First-principles data

According to HISS, alpha-tellurium(IV) oxide (-2% biaxial strain parallel to (110)) has a calculated minimum direct band gap of 4.779 eV. Experiment gives unstrained TeO2 (alpha-TeO2 (paratellurite), P41212) a smallest direct gap of 3.79 eV (powder, diffuse reflectance spectroscopy).

At the DFT-HSE06 level, Pt$_{5}$Au [P4/mmm, no. 123] (P = 10 GPa) shows a calculated band gap of 0.00 eV.